Calculated properties

| formula | symmetry | system | functional | calculated direct band gap [eV] | expt. |
|---|---|---|---|---|---|
| Mg2GeSiN4 | I-4 | at 10 GPa | PBEsol | 3.501 | - |
| NbBiSr₂O₆ | No. 38 | - | r2SCAN | 3.835 | - |
| InBN₂ | No. 156 | - | GW (G0W0 from PBE) | 1.397 | - |
| zinc-blende CdS | No. 216 | uniaxial strain ε = +1% along [001] | HSE06@PBE | 2.007 | unstrained CdS (zincblende, F-43m): band gap 2.37 eV |
| Sn₂GeSiO₆ | No. 146 | - | PBEsol | 3.022 | - |
| In5AlP6 | Pm | -2% biaxial strain in the (001) plane | HSE06@PBE | 1.512 | - |
| 2H-GaCuO₂ | No. 194 | - | r2SCAN | 1.881 | GaCuO2 (Pna21): band gap 1.47 eV (powder, diffuse reflectance absorption edge) |
| Ga4HfO8 | C2/m | on the lattice of Ga4GeO8 | PBE0@PBE | 5.939 | - |